Within HSE06 hybrid DFT, CsNaS (P4/nmm) is found to have a computed band gap of 3.61 eV.
Within r2SCAN meta-GGA, La₂AcS₄ (I4̄2d, #122) is found to have a computed band gap of 0.00 eV.
Within GGA-PBE, CrPd₇C (I4mm, #107) is found to have a computed band gap of 0.00 eV.
Cr₂OF₃ (C2, #5) was studied in r²SCAN+U, where its computed band gap equals 1.71 eV.
Cs₃SbBr₆ (R3̄, #148) was studied in DD-RSH-CAM with spin-orbit coupling, where its computed band gap equals 4.84 eV.
Within r2SCAN meta-GGA, TiNbBe₃Al (P6₃mc, #186) is found to have a computed band gap of 0.00 eV.
bismuth telluroiodide (BiTeI) (P3m1, #156) was studied in vdW-DF-cx, where its computed band gap equals 1.12 eV. Experiment gives BiTeI (P3m1) an optical gap of 0.46 eV (light polarised E parallel to c, possibly direct transition).
Ac₂Pt₂Pb (P4/mbm, #127) was studied in GGA-PBE, where its computed band gap equals 0.00 eV.
NaRuO3 (R-3) was studied in r2SCAN meta-GGA, where its computed band gap equals 1.02 eV.
Zr₅S₉F₂ (C2/m, #12) was studied in r²SCAN+rVV10, where its computed band gap equals 1.09 eV.
Within r2SCAN meta-GGA, cesium hexafluorotantalate (CsTaF₆) (R3̄, #148) is found to have a computed band gap of 7.17 eV.
Within DD-r²SCANH with spin-orbit coupling, Ca₂CdN₂ (I4/mmm, #139) is found to have a computed band gap of 1.10 eV.
Within HSE06 hybrid DFT, NaAgS (C2/m, #12) is found to have a computed band gap of 2.97 eV.
Within r²SCAN+rVV10, MnSc₄S₅ (I4/m, #87) is found to have a computed band gap of 0.00 eV.
NaCuTe (F4̄3m, #216) was studied in GGA-PBE, where its computed band gap equals 0.33 eV.
sodium tetrathiotantalate (Na₃TaS₄) (I4̄3m, #217) was studied in HSE06 hybrid DFT, where its computed band gap equals 3.11 eV.
hexagonal perovskite Ba₅Ta₄O₁₅ was studied in DD-r²SCANH with spin-orbit coupling, where its computed band gap equals 5.31 eV. Experiment gives it a band gap of 3.98 eV (powder, UV-vis diffuse reflectance).
LiY₂B₆ (Pmma, #51) was studied in r2SCAN meta-GGA, where its computed band gap equals 0.00 eV.
Within r2SCAN meta-GGA, CoNiAlSi₂ (P3m1, #156) is found to have a computed band gap of 0.00 eV.
SrCdO₂ (Pmmn, #59) was studied in HSE06 hybrid DFT, where its computed band gap equals 2.92 eV.
Within r²SCAN+rVV10, SrCdBi2 (I4/mmm) is found to have a computed band gap of 0.00 eV.
Within r²SCAN+rVV10, Li₂SeCl₆ (P4₂/mnm, #136) is found to have a computed band gap of 2.54 eV.
Within GGA-PBE, UIrS₃ (Pnma, #62) is found to have a computed band gap of 0.00 eV.
Within PBE0, KLu(CO3)2 (C2/c) is found to have a computed band gap of 7.19 eV.
Sc₂Mn₃Be (Pmma, #51) was studied in r2SCAN meta-GGA, where its computed band gap equals 0.00 eV.
Within r²SCAN+U, Sr₂HoWO₆ (C2/m, #12) (remark: 4f levels left out) is found to have a computed band gap of 1.32 eV.
Zn₂SnS₄ (I4̄2m, #121) was studied in r²SCAN+rVV10, where its computed band gap equals 2.13 eV.
Within GGA-PBE, HfAuGa (F-43m) is found to have a computed band gap of 0.54 eV.
Within HSE06 hybrid DFT, TlPb₂ScS₄ (Cmmm, #65) is found to have a computed band gap of 0.96 eV.
KNaBe₂F₆ (C2/m, #12) was studied in r2SCAN meta-GGA, where its computed band gap equals 7.73 eV.
La2CuAuGa4 (Amm2) was studied in r²SCAN+rVV10, where its computed band gap equals 0.00 eV.
Within r²SCAN+U, ZnMnF₄ (Pnc2, #30) is found to have a computed band gap of 3.31 eV.